Computed values

We ran HSE06 on Au3NbSe4 [P-43m] and found that its calculated energy gap is 1.21 eV.
When Li2HfCl6 [P-31m] is calculated with HSE06+D3, the calculated energy gap is 5.58 eV.
We ran PBEsol+D3 on KLiIn2Se4 [I-4] and found that its calculated energy gap is 1.41 eV.
When KSrBi [P4/nmm] is calculated with r2SCAN+D4, the calculated energy gap is 1.15 eV.
We ran LDA on LiHIBr [Cm] and found that its calculated energy gap is 2.60 eV.
We ran CAM-B3LYP on ordered Mg0.4Zn0.6S0.2Te0.8 [R3m] ((11-20) plane strained biaxially by +1.5%, remaining dimensions unchanged) and found that its calculated energy gap is 4.42 eV.
We ran LMBJ on Ruddlesden-Popper Ba2ZrO4 [I4/mmm] (+2% uniaxial strain along [100], other dimensions held) and found that its calculated energy gap is 4.02 eV.
We ran HISS on Ca2Sb [P4/nmm] (using the Y2Sb cell parameters) and found that its calculated energy gap is 0.00 eV.
When La3YO8 [Cm] is calculated with LDA, the calculated energy gap is 3.38 eV.
When Ti6PdPt [Pm-3] (+2.25% biaxial strain in the (110) plane, other dimensions held) is calculated with HSE06, the calculated energy gap is 0.00 eV.
When Sr2Ge3Al [P-6m2] is calculated with r2SCAN, the calculated energy gap is 0.00 eV.
We ran HSE06 on Sc3GeSe2 [Immm] and found that its calculated energy gap is 0.00 eV.
When BaZnOPo [P6_3mc] is calculated with HSE06, the calculated energy gap is 1.83 eV.
When Ca4PAsBr2 [P2/m] is calculated with HISS, the calculated energy gap is 2.50 eV.
When ordered Cs1.5Rb0.5Te [P-4m2] ((001) plane strained biaxially by +1.5%, remaining dimensions unchanged) is calculated with PBEsol, the calculated energy gap is 1.76 eV.
We ran TM on HgGaBr [P3m1] (using the HgGaCl cell parameters) and found that its calculated energy gap is 0.00 eV.
We ran HSE06 on Rb2TeF4Br2 [I4/mmm] and found that its calculated energy gap is 3.20 eV.
We ran PBEsol+D3(BJ) on ordered Mg0.5Zn0.5O [P-4m2] (under uniaxial strain of +1% in the [001] direction) and found that its calculated energy gap is 1.88 eV. Experiment gives Mg0.5Zn0.5O (alloy, P63mc) a band gap of 4.5 eV (film).
When ordered In0.4Al0.6N [R3m] (at 20 gigapascals) is calculated with GW (G0W0 from HSE06), the calculated energy gap is 2.79 eV.
When BeZn3Se4 [I-42m] is calculated with HSE06, the calculated energy gap is 3.00 eV.
We ran HISS on 2H-gallium(III) arsenide and found that its calculated energy gap is 1.76 eV. In experiments on GaAs (F-43m), the band gap is 1.4 eV (300 K).
We ran LDA on ZnCo3Ge2 [P6/mmm] and found that its calculated energy gap is 0.00 eV.
When LuScTe [P4/nmm] is calculated with rSCAN, the calculated energy gap is 0.00 eV.
We ran HISS on GaAlTe2Se [Cm] and found that its calculated energy gap is 0.93 eV.
We ran HSE06 on Al3BP3N [Pmm2] and found that its calculated energy gap is 1.08 eV.
When MgSe [Cmc21] is calculated with HSE03, the calculated energy gap is 3.45 eV. As measured, MgSe (zinc blende, F-43m) has a band gap of 4.05 eV (300 K).
When zinc-blende magnesium telluride ((111) in-plane biaxial strain of -1%) is calculated with WC, the calculated energy gap is 2.35 eV. When unstrained MgTe (F-43m) is measured, the band gap is 3.6 eV.
When YSc5WO12 [P1] ((001) in-plane biaxial strain of -2%) is calculated with DD-r2SCANH, the calculated energy gap is 5.41 eV.
We ran HSE06 on Zr2NbCo2 [Immm] (+2.4% biaxial strain in the (001) plane) and found that its calculated energy gap is 0.00 eV.
We ran HISS on infinite-layer SrCuO2 [P4/mmm] and found that its calculated energy gap is 0.00 eV. As measured, SrCuO2 (Cmcm) has a band gap of 1.42 eV (single crystal, 300 K, polarized absorption).
We ran optB88-vdW on RuSi (ruthenium monosilicide) [Cmcm] (using the PtSi cell parameters) and found that its calculated energy gap is 0.00 eV. When unstrained RuSi (P213) is measured, the band gap is 0.26 eV (electrical transport).
We ran r2SCAN+SOC on La2AgIn3 [P3m1] (at 4.5 GPa) and found that its calculated energy gap is 0.00 eV.